First-principles data

Y5AlN6 (space group #65) by PET-OMat-S (machine-learned potential) → volume 14.0 Å³/atom
MgCd4ZnO6 (space group #6) by SevenNet-l3i5 (machine-learned potential) → volume 18.8 Å³/atom
Nb5Ge (space group P2/m) by r2SCAN → volume 17.5 Å³/atom
RuIr5 (space group #65), +3% (001) biaxial strain by r2SCAN → volume 14.6 Å³/atom
Ni3S (space group #63) by r2SCAN → volume 11.6 Å³/atom
Zr6CoIn2 (space group #189) by r2SCAN → volume 21.5 Å³/atom
ScSi2 (scandium disilicide) (space group #63) by r2SCAN → volume 16.8 Å³/atom; vs measured: ScSi2 (P6/mmm): volume = 15.02 Å³/atom (diffraction)
ordered CdS0.5Te0.5 (space group #31), P = 1.5 GPa by PET-OMat-S (machine-learned potential) → volume 29.8 Å³/atom
ordered Sc0.5In0.5N (space group #156) by LAK → volume 15.5 Å³/atom
ordered GaAs0.8P0.2 (space group #44) by PBEsol → volume 22.1 Å³/atom
Ga4AlNAs4 (space group R3m) by LDA → volume 19.9 Å³/atom
ferroelectric sodium nitrite by LDA → volume 12.2 Å³/atom; vs measured: volume = 13.92 Å³/atom (diffraction)
RuNi2Cu (space group #187), -1.5% strain applied along the [1-100] axis by PBEsol → volume 11.5 Å³/atom
MnCo2Ge (space group #225), -1.5% (001) biaxial strain by r2SCAN → volume 11.3 Å³/atom
Sr2La2O2S3 (space group C2/m) by MACE-MPA-0+D3(BJ) (machine-learned potential) → volume 24.3 Å³/atom
Ca8SnGeP2 (space group #139) by PBEsol → volume 28.8 Å³/atom